Computed values

PBEsol gives cubic perovskite SrZrO$_{3}$ (at p = 7.5 GPa) an average volume per atom of 14 Å³/atom. Measurements on SrZrO3 (Pnma) at ambient pressure find a volume of 13.79 Å³/atom (diffraction).
PBE+D3 predicts that GaAlN2 (P3m1) (-1% biaxial strain in the (0001) plane) has an average volume per atom of 11 Å³/atom.
SevenNet-0 (machine-learned potential) gives tetragonal WAl$_{4}$ (I4/m, #87) an average volume per atom of 15 Å³/atom.
LDA gives Cu3AgCl4 (P-43m) an average volume per atom of 20 Å³/atom.
r²SCAN+D3(BJ) predicts that rhombohedral In$_{3}$AlAs$_{4}$ (R3m, #160) has an average volume per atom of 27 Å³/atom.
PBE+U predicts that rhombohedral Ba$_{3}$MgMnO$_{6}$ (R-3c, #167) has an average volume per atom of 15 Å³/atom.
PET-OMAD-S (machine-learned potential) predicts that SbGaS3 (R3c) (at 0.5 GPa) has an average volume per atom of 21 Å³/atom.
LDA gives tetragonal In$_{2}$CN (P4/mmm, #123) an average volume per atom of 13 Å³/atom.
CHGNet 0.3.0 (machine-learned potential) gives triclinic Mn$_{3}$OF$_{5}$ (P-1, #2) (+3% isotropic strain within the (001) plane) (remark: not the ground state) an average volume per atom of 13 Å³/atom.
PBE predicts that trigonal Sr$_{2}$In$_{2}$AlPb (P3m1, #156) has an average volume per atom of 31 Å³/atom.
AIREBO (force field) gives cubic diamond (C) (+1.5% isotropic strain within the (001) plane) an average volume per atom of 6 Å³/atom. In experiments on unstrained C (Fd-3m), the volume is 5.67 Å³/atom (293 K, diffraction).
PBEsol gives cubic Laves phase YAl$_{2}$ an average volume per atom of 20 Å³/atom.
PBE predicts that monoclinic Ga$_{4}$P$_{3}$N (Cm, #8) (+1.2% isotropic strain within the (010) plane) has an average volume per atom of 19 Å³/atom.
PBEsol gives hexagonal CoP (P6$_{3}$/mmc, #194) an average volume per atom of 12 Å³/atom. As measured, CoP (Pnma) has a volume of 11.66 Å³/atom (diffraction).
PBEsol+D3(BJ) predicts that chalcopyrite CuInS$_{2}$ (I-42d, #122) has an average volume per atom of 20 Å³/atom. In experiments on it, the volume is 21.22 Å³/atom (diffraction).
PBEsol predicts that Zr2MoRu3Si3 (Amm2) (-1% uniaxial strain along [100]) has an average volume per atom of 15 Å³/atom.